Formula & Symmetry & Case & Theory & Electron affinity [eV] & experiment \\
\hline
ZrSe$_2$Cl$_2$ & C2/m & two-dimensional structure, 1L & TASK & 4.00 & - \\
GeSe & R$\bar{3}$m & two-dimensional structure, 4-layer & HSE06 & 3.93 & GeSe (Pnma): electron affinity = 4.27 eV (ionisation energy less the band gap) \\
Ba2SrS3 & Immm & (100) surface, 11.0 Å film & PBEsol & 2.12 & - \\
Mg$_2$PbS$_3$(11$\bar{2}$0) surface & P$\bar{3}$m1 & 9.5 Å thick film & HLE17 & 4.10 & - \\
NaSr$_3$Sb$_2$H(010) surface & Immm & 12.2 Å thick film & r2SCAN & 2.18 & - \\
MgBe$_2$Te$_3$(010) surface & Cc & 12.6 Å thick film & r2SCAN & 3.02 & - \\
MgCdZnTe3 & Imm2 & (010) surface, 4.5 Å film & r2SCAN & 3.17 & - \\
Li$_2$CaAg$_2$As$_2$(10$\bar{1}$1) surface & R$\bar{3}$m & 11.2 Å thick film & PBEsol & 3.41 & - \\
scheelite-type BaMoO4 & I41/a & (001) surface, 6.3 Å film & r2SCAN+rVV10 & 2.54 & - \\
LaPTe & - & (010) film, about 8 Å thick (on the ordered crystal's own axes), with S for the outermost Te & r2SCAN & 3.88 & - \\
AlNbO$_4$(010) surface & P2$_1$2$_1$2 & 7.4 Å thick film & PBEsol & 4.14 & - \\
BaSnO$_3$(11$\bar{2}$0) surface & R$\bar{3}$ & 11.4 Å thick film & AM05 & 2.46 & BaSnO3 (Pm-3m): electron affinity = 3.91 eV \\